ordered SnSe0.25S0.25Te0.5 (space group P2/m) was studied in MACE-MPA-0 (machine-learned potential), where its arithmetic mean of the Voigt and Reuss shear moduli equals 20.28 GPa, its isotropic Young's modulus in the Voigt–Reuss–Hill (VRH) scheme equals 52.62 GPa, its Voigt-Reuss-Hill Poisson ratio ν$_{VRH}$ equals 0.297, its longitudinal sound velocity v$_l$ (polycrystalline) equals 3.446 km s⁻¹, its polycrystalline shear wave velocity equals 1.850 km s⁻¹ and its θ$_D$ from the mean sound velocity equals 199.1 K.
Within DFT (PBEsol), tetragonal TaAs (tantalum monoarsenide) (space group I4$_1$md) is found to have an arithmetic mean of the Voigt and Reuss shear moduli of 95.95 GPa, an isotropic Young's modulus in the Voigt–Reuss–Hill (VRH) scheme of 246.6 GPa, an elastic modulus C$_{11}$ of 304.9 GPa, an elastic modulus C$_{12}$ of 170.1 GPa, an elastic modulus C$_{13}$ of 133.6 GPa and an elastic modulus C$_{33}$ of 253.7 GPa.
Within PET-OMat-S (machine-learned potential), tetragonal Pd$_4$FePt$_3$ (space group I4/mmm) is found to have an arithmetic mean of the Voigt and Reuss shear moduli of 58.12 GPa, an isotropic Young's modulus in the Voigt–Reuss–Hill (VRH) scheme of 155.9 GPa, an elastic modulus C$_{11}$ of 265.7 GPa, an elastic modulus C$_{12}$ of 92.96 GPa, an elastic modulus C$_{13}$ of 137.1 GPa and an elastic modulus C$_{33}$ of 209.2 GPa.
tetragonal BaSrSbCl (space group P4/mmm) was studied in r2SCAN meta-GGA, where its arithmetic mean of the Voigt and Reuss shear moduli equals 19.00 GPa, its isotropic Young's modulus in the Voigt–Reuss–Hill (VRH) scheme equals 47.30 GPa, its elastic modulus C$_{11}$ equals 56.83 GPa, its elastic modulus C$_{12}$ equals 26.15 GPa, its elastic modulus C$_{13}$ equals 6.19 GPa and its elastic modulus C$_{33}$ equals 88.07 GPa.
ZnSnO3 (space group R32) was studied in MACE-MPA-0 (machine-learned potential), where its arithmetic mean of the Voigt and Reuss shear moduli equals 49.77 GPa, its isotropic Young's modulus in the Voigt–Reuss–Hill (VRH) scheme equals 135.1 GPa, its elastic modulus C$_{11}$ equals 246.5 GPa, its elastic modulus C$_{12}$ equals 141.6 GPa, its elastic modulus C$_{13}$ equals 101.0 GPa and its elastic modulus C$_{33}$ equals 238.2 GPa.
tetragonal PtCuAl$_2$ (space group P4mm) was studied in PET-OMat-S (machine-learned potential), where its arithmetic mean of the Voigt and Reuss shear moduli equals 29.22 GPa, its isotropic Young's modulus in the Voigt–Reuss–Hill (VRH) scheme equals 81.35 GPa, its elastic modulus C$_{11}$ equals 206.2 GPa, its elastic modulus C$_{12}$ equals 72.97 GPa, its elastic modulus C$_{13}$ equals 102.3 GPa and its elastic modulus C$_{33}$ equals 165.7 GPa.
Within PET-OMat-S (machine-learned potential), Mg3Cd5Se2Te6 (space group R3m) is found to have an arithmetic mean of the Voigt and Reuss shear moduli of 13.05 GPa, an isotropic Young's modulus in the Voigt–Reuss–Hill (VRH) scheme of 34.95 GPa, a Voigt-Reuss-Hill Poisson ratio ν$_{VRH}$ of 0.339, a longitudinal sound velocity v$_l$ (polycrystalline) of 3.351 km s⁻¹, a polycrystalline shear wave velocity of 1.653 km s⁻¹ and a θ$_D$ from the mean sound velocity of 170.8 K.
Within PET-OMAD-S (machine-learned potential), B1 cadmium(II) selenide is found to have an arithmetic mean of the Voigt and Reuss shear moduli of 30.33 GPa, an isotropic Young's modulus in the Voigt–Reuss–Hill (VRH) scheme of 78.92 GPa, an elastic modulus C$_{11}$ of 123.9 GPa, an elastic modulus C$_{12}$ of 37.20 GPa, an elastic modulus C$_{44}$ of 23.80 GPa and a Voigt-Reuss-Hill Poisson ratio ν$_{VRH}$ of 0.301. Experiment gives CdSe (P63mc) a shear modulus of 15.3 GPa, a Young's modulus of 42.17 GPa (polycrystal, 295 K, from pulse-echo speeds of sound) and a Poisson's ratio of 0.37.
Within DFT-LDA, zinc-blende ZnS is found to have an arithmetic mean of the Voigt and Reuss shear moduli of 36.92 GPa, an isotropic Young's modulus in the Voigt–Reuss–Hill (VRH) scheme of 96.85 GPa, an elastic modulus C$_{11}$ of 115.7 GPa, an elastic modulus C$_{12}$ of 70.64 GPa and an elastic modulus C$_{44}$ of 51.41 GPa. Experimentally, ZnS (F-43m) has a shear modulus of 31.2 GPa (β), a Young's modulus of 74.5 GPa (Cleartran grade), a C11 of 99.8 GPa (cubic (-43m), single crystal), a C12 of 64.8 GPa (cubic (-43m), single crystal) and a C44 of 44.6 GPa (cubic).
K2TaSbO6 (space group P4/mmm) was studied in MACE-MPA-0 (machine-learned potential), where its arithmetic mean of the Voigt and Reuss shear moduli equals 109.7 GPa and its isotropic Young's modulus in the Voigt–Reuss–Hill (VRH) scheme equals 266.9 GPa.
Within MACE-MPA-0 (machine-learned potential), cubic BaSrZr$_2$O$_6$ (space group Fm-3m) (on the lattice of BaSrTi2O6) is found to have an arithmetic mean of the Voigt and Reuss shear moduli of 133.7 GPa, an isotropic Young's modulus in the Voigt–Reuss–Hill (VRH) scheme of 350.4 GPa, an elastic modulus C$_{11}$ of 603.5 GPa, an elastic modulus C$_{12}$ of 160.7 GPa, an elastic modulus C$_{44}$ of 94.21 GPa and a Voigt-Reuss-Hill Poisson ratio ν$_{VRH}$ of 0.310.
Within rigid-ion Morse (force field), rhombohedral ordered Sr$_{0.5}$Ca$_{0.5}$O (space group R-3m) (at 4 GPa) is found to have an arithmetic mean of the Voigt and Reuss shear moduli of 56.30 GPa, an isotropic Young's modulus in the Voigt–Reuss–Hill (VRH) scheme of 145.3 GPa, an elastic modulus C$_{11}$ of 185.4 GPa, an elastic modulus C$_{12}$ of 67.88 GPa, an elastic modulus C$_{13}$ of 92.22 GPa and an elastic modulus C$_{33}$ of 166.8 GPa.